First-principles data

Calculations on MgO (space group Fm-3m) with DFT-PBEsol (remark: without LO-TO splitting) yield a highest Γ-point phonon frequency of 393 1/cm. When MgO (Fm-3m) is measured, the highest zone-centre phonon is 401 cm⁻¹ (rocksalt, powder, IR absorption).

Calculations on Mg₆AuSb (space group Amm2, No. 38) with DFT (LDA) yield a calculated band gap of 0.00 eV.

Calculations on Li2MnCr3O8 (space group P63mc) with DFT-r2SCAN yield a maximum local spin moment of 3.212 μB.

Calculations on NbSbBr (space group P3m1, No. 156) (ε_biax = +1% in the (0001) plane, all other strains zero) with PBE+D3(BJ) yield an avg. NN distance rNN of 2.745 Å, a shortest Sb nearest-neighbour distance of 2.966 Å and a largest Sb–ligand distance in the first coordination shell of 3.276 Å.

Calculations on alpha-quartz germanium(IV) oxide with DFT-PBEsol yield a calculated band gap of 3.00 eV. Measurements on it find a band gap of 6.6 eV (hexagonal, quartz type).

With DFT-PBEsol, we obtain for TiGeSi2N4O2 (space group P1) (+2.4% uniaxial strain along [010]) an E(ε) − E(0) of 3.657 meV atom⁻¹ and a σ (uniaxial, tension positive) of 3.788 GPa.

With LDA+U, we obtain for Ag2InGaO4 (space group P-6m2) (remark: doubtful: the gap is so narrow that the bands may be inverted) a directionally averaged hole effective mass (harmonic mean) of 1.508 m_e.

Calculations on Na₃CuI₄ (space group P4̄3m, No. 215) with DFT-r2SCAN (remark: without LO-TO splitting) yield a highest Γ-point phonon frequency of 164 1/cm.

With DFT-PBEsol, we obtain for hafnium germanate (space group P4̄m2, No. 115) an enthalpy of formation of -2.49 eV atom⁻¹.

Calculations on ZrTi3O8 (space group P-4m2) (-2.4% biaxial strain in the (110) plane) with GLLB-SC yield a conduction-band effective mass of 0.90 m_e.

With BKS (force field), we obtain for silicon(IV) oxide (space group C2/c, No. 15) (+1.6% strain along the [001] axis, no transverse cell relaxation) (remark: doubtful: it relaxed to a cell whose proportions differ from the given one's by over 8%) an E(ε) − E(0) of 0.880 meV atom⁻¹ and a σ (uniaxial, tension positive) of 1.324 GPa.

Calculations on a 2D sheet of hafnium(IV) sulfide (biaxially strained in plane by +2.25%) with DFT-PBE yield a conduction-band effective mass of 0.49 m_e.

With PBE0@PBE, we obtain for elemental silicon clathrate VIII (under an applied pressure of 2 GPa) a calculated minimum direct energy gap of 2.640 eV. Experiment gives Si (Fd-3m) at ambient pressure a smallest direct gap of 3.37 eV (0 K, at Gamma point).

Calculations on Ti₃V₂Si₃ (space group P6₃/mcm, No. 193) (ε_biax = -3% in the (101̄0) plane, all other strains zero) with DFT-PBE yield a calculated band gap of 0.00 eV.

Calculations on ordered Ba₀.₅Sr₀.₅Ti₀.₅Hf₀.₅O₃ (space group I4̄, No. 82) with PET-MAD-S 1.6 (machine-learned potential) yield an atomic volume of 13.2 A^3/atom.

With LAK, we obtain for TiMnO4 (space group Cmmm) (remark: doubtful) a conduction-band effective mass of 0.38 m_e.

With optB88-vdW, we obtain for VZr₇N₈ (space group P3̄m1, No. 164) an electronic density of states near the Fermi level (within about 0.4 eV) of 0.355 states/eV per atom, a spin polarisation in the vicinity of the Fermi level of 15.12 % and a maximum local spin moment of 1.594 μB.

Calculations on Sr2MgWO6 (space group I4/m) (+1% uniaxial strain along [001]) with DFT (LDA) yield an E(ε) − E(0) of 0.720 meV atom⁻¹ and a σ (uniaxial, tension positive) of 2.079 GPa.

With PBE+D3, we obtain for 2H-carborundum (input structure: wurtzite (B4)) a bulk modulus B0 of 219 GPa. Experimentally, SiC (β (cubic), F-43m) has a bulk modulus of 224 GPa.

With DFT (LDA), we obtain for GaAlB2N4 (space group Amm2) (-1% uniaxial strain along [100]) a conduction-band effective mass of 0.48 m_e.

Calculations on cubic indium monoarsenide (space group F4̄3m, No. 216) ((001) biaxial strain, ε = -1%) with SevenNet-l3i5+D3(BJ) (machine-learned potential) (remark: without LO-TO splitting) yield a highest Γ-point phonon frequency of 204 1/cm. Experiment gives unstrained InAs (zinc blende, F-43m) a highest zone-centre phonon of 218.7 cm⁻¹ (300 K, micro-Raman backscattering).

With DFT-PBEsol, we obtain for ordered TiPtGe₀.₆Si₀.₄ (space group R3m, No. 160) ((0001) biaxial strain, ε = +1.2%) a conduction-band effective mass of 0.53 m_e.

With DFT-HSE06, we obtain for ordered In₀.₂₅Sc₀.₂₅Al₀.₅N (space group P3m1, No. 156) a calculated band gap of 2.68 eV.

With DFT-PBEsol, we obtain for Bi₂ScAlO₆ (space group P4/mmm, No. 123) (remark: without LO-TO splitting) a highest Γ-point phonon frequency of 785 1/cm.

Calculations on CuFeOS (space group P3m1, No. 156) with DFT-r2SCAN (remark: not the ground state) yield a magnetization M of 1.12 μB per atom.

With PBE+D3(BJ), we obtain for magnesium germanium nitride (space group P3m1, No. 156) ((0001) biaxial strain, ε = -1.5%) (remark: without LO-TO splitting) a highest Γ-point phonon frequency of 825 1/cm.

With DFT-PBEsol, we obtain for a 2D sheet of Sc₃SbTe₆ an avg. NN distance rNN of 2.853 Å, a thickness excluding van der Waals radii of 6.998 Å, an a-axis length of 4.107 Å, a unit cell dimension b of 7.162 Å and a Sc-site bond length averaged over the 6 nearest neighbours of 2.917 Å.

With DFT-PBEsol, we obtain for TaS₄ (space group P4/mcc, No. 124) a bulk modulus B0 of 76 GPa.

Calculations on ordered Zr₀.₁₂₅Ti₀.₈₇₅N (space group P2/m, No. 10) (uniaxial [001] strain of +3.6%) with DFT-PBEsol yield an electronic density of states near the Fermi level (within about 0.4 eV) of 0.405 states/eV per atom, an E(ε) − E(0) of 15.77 meV atom⁻¹ and a σ (uniaxial, tension positive) of 14.85 GPa.

With DFT-PBE, we obtain for TaSiC₂ (space group P6₃mc, No. 186) (under an applied pressure of 6 GPa) an atomic volume of 12.1 A^3/atom.

With DFT-PBEsol, we obtain for NbMo (space group Cmmm, No. 65) ((100) biaxial strain, ε = +1.5%) an electronic density of states near the Fermi level (within about 0.2 eV) of 0.643 states/eV per atom, an average electron speed at the Fermi level of 7.444 10⁵ m/s, an E(ε) − E(0) of 9.061 meV atom⁻¹ and an average in-plane stress (tensile positive) of 6.151 GPa.

Calculations on Ge₁₁C (space group Cm, No. 8) with SevenNet-0 (machine-learned potential) yield an atomic volume of 21.1 A^3/atom.